MgTe [Fm-3m], +1% uniaxial strain along [111] by r2SCAN+D3(BJ)+SOC => theoretical smallest direct gap 2.698 eV; vs measured: unstrained MgTe (F-43m): band gap = 3.5 eV (quoted in the Experimental column of Table 1)
NaLiAg2In4S8 [C2], +4.5% biaxial strain in the (001) plane by CHGNet 0.3.0+D3(BJ) (machine-learned potential) => average volume per atom 24.2 Å3/atom
Mg14CuCoO16 [P4/mmm], -4.5% biaxial strain in the (001) plane, other dimensions held by PBEsol (remark: doubtful: the run may have ended in a false, metastable or unconverged electronic or spin state) => density of electronic states g(E) within roughly 0.4 eV on either side of the Fermi level 0.207 states/eV per atom, spin polarization ratio near the Fermi energy -46.74 %, maximum spin magnetic moment on a single atom 2.220 Bohr magnetons
Ga6AlP2As5 [Cm], -1% [100] uniaxial strain by SevenNet-l3i5 (machine-learned potential) => strain energy per atom 0.466 meV atom⁻¹, uniaxial stress (tension positive) -0.643 GPa
smithsonite (zinc carbonate), +1.5% biaxial strain parallel to (0001) by PBEsol => strain along the (0001) plane normal -1.533 %
tetragonal BTO [P4mm], +2.4% biaxial strain parallel to (110) by PBEsol (remark: doubtful) => harmonic average of the effective mass of holes over crystal directions 1.268 m₀
PbGe3Se8 [Cmmm] by PBEsol => average volume per atom 24.9 Å3/atom
IrCu2 [P-3m1], -1.5% biaxial strain in the (0001) plane by PBE => length of lattice vector a 2.623 angstrom, lattice parameter c 6.455 angstrom, mass density 13.78 g cm⁻³, mean nearest-neighbour (NN) spacing 2.573 angstrom, distance from copper to the closest atom in its first coordination shell 2.548 angstrom, longest Cu bond length in the first coordination shell 2.674 angstrom